Calculated properties

1. orthorhombic Y4Zr4Bi3Sb [Amm2, no. 38]: GGA-PBEsol N(E) within ~0.4 eV of EF 0.898 states/eV per atom, mixing enthalpy with respect to I4/mmm YZrSb and I4/mmm YZrBi 1.201 meV atom⁻¹
2. trigonal Mg3Y3IrCuZn [P3, no. 143], neutral Ir on the Mg site, simulation box of 27 atoms: MS-B86bl N(E) within ~0.4 eV of EF 0.722 states/eV per atom
3. rhombohedral Zr4NbC5 [R-3m, no. 166], neutral missing C atom (site 2 of 3), simulation box of 30 atoms: r²SCAN N(E) within ~0.4 eV of EF 0.234 states/eV per atom
4. Ta6Ru7 [R-3m], neutral Ta vacancy (16-fold site), 52-atom cell: HSE N(E) within ~0.4 eV of EF 0.872 states/eV per atom
5. Ti5V3Al2N6 [P3m1], Bi substituting for Ti (site 2 of 5), 20% Bi: GGA-PBEsol N(E) within ~0.4 eV of EF 0.431 states/eV per atom
6. trigonal ZrTi5C6 [P-3m1, no. 164], vanadium replacing Ti (site 1 of 3), 20% V-doped: HSE N(E) within ~0.4 eV of EF 0.171 states/eV per atom
7. monoclinic Ta2NbIn2S6 [C2, no. 5]: optB88-vdW N(E) within ~0.4 eV of EF 0.268 states/eV per atom
8. UNi2P2 [I4/mmm], Cu substituting for Ni, 1 in 10: r²SCAN N(E) within ~0.4 eV of EF 0.771 states/eV per atom, spin polarisation near the Fermi level 28.74 %, total spin magnetic moment of the cell 12.67 Bohr magnetons, highest spin moment of any atom 2.182 Bohr magnetons
9. orthorhombic Ba2As [Pnma, no. 62]: HSE N(E) within ~0.4 eV of EF 0.571 states/eV per atom
10. L12 Pt3Sn, Cu replacing Sn, 12.5% Cu-doped: GGA-PBEsol N(E) within ~0.4 eV of EF 0.509 states/eV per atom
11. trigonal WVS3Te [P3m1, no. 156], P replacing S (site 5 of 6), substituted fraction x = 1/18: r2SCAN+D3(BJ) N(E) within ~0.4 eV of EF 0.253 states/eV per atom, spin polarisation near the Fermi level -14.67 %, total spin magnetic moment of the cell 2.862 Bohr magnetons, highest spin moment of any atom 0.919 Bohr magnetons
12. hexagonal Sc2Se [P6_3/mmc, no. 194], S replacing Se, substituted fraction x = 1/8: r²SCAN N(E) within ~0.4 eV of EF 1.263 states/eV per atom
13. tetragonal Ru3IrCu2Al6 [P4mm, no. 99], neutral missing Ru atom (site 1 of 3), simulation box of 48 atoms: GGA-PBEsol N(E) within ~0.4 eV of EF 0.391 states/eV per atom
14. tetragonal RhPtAg [P4/nmm, no. 129]: AM05 N(E) within ~0.4 eV of EF 0.980 states/eV per atom
15. hexagonal Cr4ZnC2P [P-6m2, no. 187]: HSE12 N(E) within ~0.4 eV of EF 0.408 states/eV per atom
16. trigonal Co2AlSi2 [P-3m1, no. 164], Mo replacing Co, 16.7% Mo-doped: r²SCAN N(E) within ~0.4 eV of EF 0.487 states/eV per atom
17. LuFe2 [P63/mmc]: HSE N(E) within ~0.4 eV of EF 0.650 states/eV per atom, spin polarisation near the Fermi level -62.30 %, highest spin moment of any atom 2.689 Bohr magnetons; vs experimental value: LuFe2 (C15 cubic Laves, Fd-3m): ordered moment = 1.7 μB (for Fe, neutron diffraction)
18. tetragonal SrPd2GeP [I4mm, no. 107], Cd replacing Pd, substituted fraction x = 1/10: r2SCAN+SOC N(E) within ~0.4 eV of EF 0.394 states/eV per atom
19. Ta5Tl3 [Cmmm]: GGA-PBEsol N(E) within ~0.4 eV of EF 0.579 states/eV per atom
20. Pt2GeSn [Pmmn]: r2SCAN-L N(E) within ~0.4 eV of EF 0.397 states/eV per atom
21. orthorhombic CaTi2O4 [Cmcm, no. 63], Na replacing Ti, substituted fraction x = 1/12: r²SCAN N(E) within ~0.4 eV of EF 0.353 states/eV per atom
22. trigonal MoN [P3m1, no. 156], Zr replacing Mo, substituted fraction x = 1/18: GAM N(E) within ~0.4 eV of EF 0.567 states/eV per atom
23. orthorhombic Hf3Ti3Al2 [Pmm2, no. 25]: GGA-PBEsol N(E) within ~0.4 eV of EF 0.956 states/eV per atom
24. hexagonal SrAg2Al3 [P6/mmm, no. 191]: HSE N(E) within ~0.4 eV of EF 0.232 states/eV per atom